Formula & Space group & Case & Method & Remark & Result & observed \\
\hline
Pb2WO5 & C2/m & neutral O vacancy & r2SCAN+rVV10 & - & change in net magnetic moment per vacancy 0.00 Bohr magnetons & - \\
2H-copper aluminum dioxide & - & - & r2SCAN & - & electron density-of-states effective mass 0.87 m_0; m*_DOS,h 25.56 m_0; smallest splitting between the lowest and next conduction bands near the conduction band minimum 1.29 eV; m*_e along the lightest axis 0.40 m_0; maximum directional electron effective mass 1.35 m_0; energy of the lowest opposite-spin conduction state above the conduction band minimum 0.00 eV & - \\
Ta4ScC4(10-12) surface & P-3m1, no. 164 & - & r2SCAN & - & E_vac − E_F 3.6 eV & - \\
CdAg2SiSe2S2(100) surface & C2, no. 5 & - & r2SCAN+rVV10 & may be polar & specific surface energy 1.1 J/m2 & - \\
In7Rh5 & I4mm, no. 107 & - & r2SCAN & - & elongation of the equilibrium crystal habit 1.02; Wulff shape flatness 1; mean specific surface energy of the Wulff polyhedron 1.16 J/m2; energy of formation for a particle 5 nanometres in size -0.207 eV/atom; Wulff shape sphericity Ψ 0.96 & - \\
Sn3AuCa3 & Imm2, no. 44 & neutral Sn-site vacancy (V_Sn), Sn-rich & r2SCAN & - & defect formation energy 1.1 eV & - \\
Ti6Ge5 & Ibam, no. 72 & - & LDA & - & bulk modulus B_0 151 GPa & - \\
HfBa2O4(001) surface & I4/mmm, no. 139 & - & r2SCAN+rVV10 & - & E_vac − E_VBM 3.9 eV & - \\
Mn2LuGe2 & I4/mmm, no. 139 & - & r2SCAN & - & shear modulus 53 GPa; E 130 GPa & - \\
zirconium(IV) oxide & P42/nmc, no. 137 & - & r2SCAN+rVV10 & - & volumetric mass density 6.09 g/cm^3; cohesive energy 7.67 eV/atom & density 6.1 g/cm³ (tetragonal); ZrO2 (monoclinic, P21/c): cohesive energy 7.63 eV per atom (atomization enthalpy at 298 K, thermochemical cycle) \\
LaKGeS4 & P21, no. 4 & - & r2SCAN & - & ΔE_f -1.5 eV/atom & - \\
AlPr3N(100) surface & Pm-3m, no. 221 & - & r2SCAN & - & specific surface energy 1.0 J/m2 & - \\
Bi8Al15RuAs8 & C2, no. 5 & - & r2SCAN+rVV10 & - & ΔE_f -0.2 eV/atom & - \\
AcNaS2(10-17) surface & R-3m, no. 166 & - & r2SCAN & - & specific surface energy 0.5 J/m2 & - \\
IrZrHf2N & Cmcm, no. 63 & - & r2SCAN & - & volumetric mass density 13.19 g/cm^3; energy above the lowest-energy combination of other phases 9 meV per atom; cohesive energy 7.40 eV/atom; density of states at the Fermi level 0.43 per eV per atom & - \\
In5As3S3 & Pmm2, no. 25 & neutral In-site vacancy (V_In), In-rich & r2SCAN+rVV10 & - & defect formation energy 3.4 eV & - \\
In9Ni4La11 & Cmmm, no. 65 & - & r2SCAN & - & bulk modulus B_0 54 GPa & - \\
Mo2Si(112) surface & I4/mcm, no. 140 & - & r2SCAN & - & specific surface energy 2.5 J/m2 & - \\
Cs2BH4 & P21/m & - & r2SCAN+rVV10 & - & mean atomic volume 29 Å^3/atom & - \\
Cu2SeCl(213) surface & I-42d, no. 122 & - & r2SCAN+rVV10 & - & specific surface energy 0.4 J/m2 & - \\
Al54AsN53 & R3 & - & r2SCAN & - & magnetization M 0.0 μB/atom & - \\
Al4Ta2Zr(001) surface & I4/mmm, no. 139 & - & r2SCAN & - & specific surface energy 2.3 J/m2 & - \\
Li2Mg3 & R-3m & (0001) surface & r2SCAN & - & E_vac − E_F 2.9 eV & - \\
monoclinic argentic oxide & - & - & r2SCAN & - & mean atomic volume 14 Å^3/atom & volume 13.33 Å³/atom (diffraction) \\
PdCuTe4 & P2/m, no. 10 & - & r2SCAN+rVV10 & - & ΔE_f -0.2 eV/atom & - \\
Ba7CaO16 & Cm, no. 8 & - & PBE0 & - & magnetization M 0.0 μB/atom & - \\
Ni12Pt3Al & P4/mmm & (112) surface & r2SCAN & - & E_vac − E_F 4.7 eV & - \\
In2ZnSc & P4/mmm, no. 123 & - & r2SCAN+rVV10 & - & bulk modulus B_0 78 GPa & - \\
Bi4Rh7S4 & C2/m, no. 12 & - & r2SCAN & - & volumetric mass density 9.69 g/cm^3; energy above the lowest-energy combination of other phases 8 meV per atom; cohesive energy 4.34 eV/atom; density of states at the Fermi level 0.51 per eV per atom & - \\
MnFeGa2 & Pmmm & - & r2SCAN & - & mean atomic volume 13 Å^3/atom & - \\
ZnK2Br3Cl & P21/m, no. 11 & - & r2SCAN+U, scaled to measurement & - & Mn²⁺ emission energy (r2SCAN+U) 2.29 eV & - \\
Ho3Sr2Te6 & C2/m, no. 12 & - & r2SCAN & - & shear modulus 24 GPa; E 60 GPa & - \\